Calculated properties

niobium(IV) oxychloride in C2 was studied in vdW-DF-cx, where its heat of formation equals -1.96 eV atom⁻¹. As measured, it has a formation enthalpy of -185.1 kcal/mol (298 K). Within DFT (PBEsol), rock-salt TiN in Fm-3m is found to have a heat of formation of -1.92 eV atom⁻¹. When it is measured, the formation enthalpy is -336 kJ/mol (NaCl type, 298 K). SnAgCs$_2$Cl$_5$ in Ima2 was studied in r2SCAN meta-GGA, where its heat of formation equals -1.55 eV atom⁻¹. ThTc2Al3 in P6/mmm was studied in DFT (PBE), where its heat of formation equals -0.39 eV atom⁻¹. rubidium cadmium tribromide in I4/mcm was studied in r2SCAN+rVV10, where its heat of formation equals -1.43 eV atom⁻¹. Experimentally, RbCdBr3 (Pnma) has a formation enthalpy of -727 kJ/mol (by solution calorimetry). trimagnesium diborate in Pnnm was studied in r2SCAN meta-GGA, where its heat of formation equals -2.88 eV atom⁻¹. AgTaO3 in R-3c was studied in r2SCAN+rVV10, where its heat of formation equals -2.27 eV atom⁻¹. Within r2SCAN+rVV10, SCl4 in P-1 is found to have a heat of formation of -0.29 eV atom⁻¹.